CdF2 (P4_2/mnm) by r2SCAN => volume 15.3 Å³/atom [measured: CdF2 (Fm-3m): volume 13.03 Å³/atom (diffraction)]